At the r2SCAN+U+rVV10 level, the chromium vanadium chloride CrVCl4 (C2/c) shows an E_form of -1.48 eV atom⁻¹.
At the HSE level, the calcium beryllium oxide CaBe3O4 (Ama2) shows a computed Eg of 5.62 eV.
At the r2SCAN+U level, Cr2P2O7 (C2/m) shows a computed direct gap Eg^dir of 2.36 eV.
According to r2SCAN+rVV10, Ba3In2P4 (C2/c) has a total magnetic moment per atom of 0.00 μB/atom.
According to diffusion Monte Carlo on cohesion (with LDA's fixed nodes), antiperovskite Mg3SbN has a diffusion Monte Carlo cohesive energy of 3.10 eV atom⁻¹.
According to PBE linear response, Monte Carlo, the Mn-Cu-Bi compound Mn7Cu2Bi8 (P-3m1) (transition: Curie) has a linear-response Curie temperature TC of 574 K.
At the r2SCAN+rVV10 level, the lead gallium tantalum oxide PbGaTaO6 (P312) shows an E_form of -2.11 eV atom⁻¹.
At the r²SCAN level, the lithium manganese selenide LiMnSe2 (P3m1) shows a mass density of 3.80 g/cm³, a formation energy with respect to competing phases of 182 meV per atom, a cohesive energy of the solid of 3.31 eV atom⁻¹ and an electronic DOS g(EF) of 0.48 per eV per atom.
At the HSE level, the rubidium uranium oxide Rb2U3O9 (Pmmm) shows a computed Eg of 2.76 eV.
According to HSE, the lithium iron sulfide LiFeS2 (P1) has an Eg^HSE06 of 2.37 eV.
According to r2SCAN+rVV10, CsNbMo2Te3 (P21/m) has a total magnetic moment per atom of 0.00 μB/atom.
According to r²SCAN, α-SnSe (Pnma) has an ε∞ (r2SCAN) of 15.09. Measurements on it find an electronic permittivity of 18 (single crystal, along b, 295 K, far-infrared reflectance).
At the r²SCAN level, BaZnOTe (P63mc) shows an ε∞ (r2SCAN) of 5.54.
According to r2SCAN+rVV10, the barium zirconium telluride BaZrTe3 (Cmcm) has a volume per atom of 33.6 Å^3/atom.
According to r²SCAN, ZrCuGe (Pnma) has a computed Eg of 0.00 eV.
At the r²SCAN level, the sodium rhenium oxide NaReO4 (I41/amd) shows a mass density of 4.92 g/cm³ and a cohesive energy of the solid of 5.29 eV atom⁻¹. Experiment gives NaReO4 (I41/a) a density of 5.39 g/cm³ (298 K).